| Crystal | Symmetry | System | Method | Remark | Result | lab value |
|---|---|---|---|---|---|---|
| ZrWGe2Si2 | Amm2 | (010) surface, 4.8 Å film | PET-OMAD-S (machine-learned potential) | - | surface energy 1.38 J m-2 | - |
| (100)-oriented MoWSi4 surface | No. 12 | 8.1 Å film | PBEsol | - | work function 4.61 eV | - |
| rhombohedral BiI3 | - | - | MACE-MPA-0+D3(BJ) (machine-learned potential) | - | formation energy per atom -0.84 eV/atom | formation enthalpy = -151 kJ/mol, or -0.391 eV/atom (298 K) |
| (001)-oriented HfO2 surface | No. 61 | 5.0 Å film | r2SCAN | - | valence band maximum below the vacuum level 7.66 eV | - |
| Ga2TeSe | R3m | sheet, 3 layers | r²SCAN+D4 | doubtful | conduction band minimum below the vacuum level 3.73 eV | - |
| zinc-blende GaN | F-43m | (110) surface, 7.9 Å film | PBEsol | - | valence band maximum below the vacuum level 5.80 eV | GaN (P63mc): ionisation energy = 7.5 eV (p-type; sum of electron affinity and band gap) |
| Ga3InSbP3 | No. 160 | - | LDA | - | average volume per atom 22.8 Å³ per atom | - |
| WNbSe2Te2 | No. 156 | neutral point defect W_Te (next to 3 W), 24-atom cell, from the pure elements | rev-vdW-DF2 | - | formation energy E_f 4.30 eV | - |
| hexagonal CdTe | - | neutral point defect Te_Cd, 36-atom cell, Te-rich | PBE | - | formation energy E_f 1.30 eV | - |
| Al3NO3 | No. 166 | - | PBE | - | a-axis length 5.678 Å; c lattice constant 14.11 Å | - |
| 4H-CdI2 | - | - | r²SCAN+D3(BJ) | - | me* 0.47 m_0 | - |
| AlGaIn2N4 | No. 82 | point defect Si_Ga, 1 in 4 | PBE | - | a-axis length 4.783 Å; c lattice constant 9.294 Å; average of the 4 shortest interatomic distances from the doping site 1.796 Å; volumetric strain based on volume per atom -0.794 % | - |
| (100)-oriented PbZnCu2S4 surface | No. 82 | 13.9 Å film | PBE | - | calculated electronic band gap 0.00 eV | - |
| In2SeS | No. 160 | sheet, 2 layers | r²SCAN+D3(BJ) | doubtful | hole eff. mass (directional harmonic avg.) 2.961 m_0 | - |
| SnPtS2Te2 | P2/m | - | rev-vdW-DF2 | - | mean density of states in a window of roughly ±0.4 eV centred on EF 0.297 states/eV per atom | - |
| (11-20)-oriented TaTiHfN3 surface | No. 156 | 7.7 Å film | LDA | - | mean density of states in a window of roughly ±0.2 eV centred on EF 0.513 states/eV per atom | - |
| LiAlO2 | P41212 | (001) surface, 7.8 Å film | revPBE+D3(BJ) | - | conduction band minimum below the vacuum level 2.30 eV | - |
| PbSrF4 | No. 166 | - | PBE | - | average volume per atom 17.3 Å³ per atom | - |
| MoP | No. 156 | neutral point defect Mo_P, under +2.4% of biaxial strain in the (0001) plane, 36-atom cell | PBEsol | - | mean density of states in a window of roughly ±0.4 eV centred on EF 0.454 states/eV per atom | - |
| ilmenite-type SnZnO3 | No. 148 | - | PBEsol | - | average volume per atom 11.7 Å³ per atom | - |
| SnSiO4 | No. 20 | - | PBE0@PBE | - | calculated maximum gap around the Fermi energy 5.501 eV; calculated gap between the highest occupied and lowest unoccupied levels 5.501 eV | - |
| Al3ScO6 | No. 146 | - | HSE06 | - | calculated maximum gap around the Fermi energy 7.067 eV; calculated gap between the highest occupied and lowest unoccupied levels 7.067 eV | - |
| B19 IrMo | - | - | PBE | - | a-axis length 4.456 Å; b 2.774 Å; c lattice constant 4.847 Å; crystal density 15.97 g/cc; average distance from each atom to its closest neighbor 2.729 Å; minimum interatomic distance 2.729 Å | a = 4.429, b = 2.752, c = 4.804 Å (polycrystal, X-ray powder diffraction, on the paper's own axes) |
| (100)-oriented Mg5Se2Te3 surface | No. 12 | 13.7 Å film | PBEsol | - | valence band maximum below the vacuum level 5.29 eV | - |
| Sn2ZnMg3O8 | No. 166 | point defect Sb_Sn, 1 in 4 | PBEsol | - | a-axis length 6.120 Å; c lattice constant 14.82 Å; average of the 4 shortest interatomic distances from the doping site 1.989 Å; volumetric strain based on volume per atom 0.791 % | - |
| Al2CuNi | No. 123 | - | PBEsol | - | average volume per atom 12.3 Å³ per atom | - |
| GeBiInTe4 | No. 160 | sheet, 1 layer | rVV10 | doubtful | conduction band minimum below the vacuum level 4.71 eV | - |
| (100)-oriented Ti3CN2 surface | No. 11 | 5.2 Å film | PBE | - | work function 3.80 eV | - |
| hcp Mg | - | neutral point defect Mg_i, 36-atom cell | vdW-DF | - | mean density of states in a window of roughly ±0.4 eV centred on EF 0.373 states/eV per atom | - |
| PtTiSi | No. 216 | neutral point defect V_Pt, 24-atom cell | WC | - | calculated maximum gap around the Fermi energy 0.655 eV; calculated gap between the highest occupied and lowest unoccupied levels 0.655 eV | - |
| In4GaSb5 | Imm2 | (100) surface, 4.6 Å film | PBEsol | - | average distance from each atom to its closest neighbor 2.720 Å; distance between the top and bottom atomic planes of the slab 3.057 Å; minimum interatomic distance 2.605 Å | - |
| SnPtSe4 | - | sheet | PBE0@PBE | - | conduction band minimum below the vacuum level 4.13 eV | - |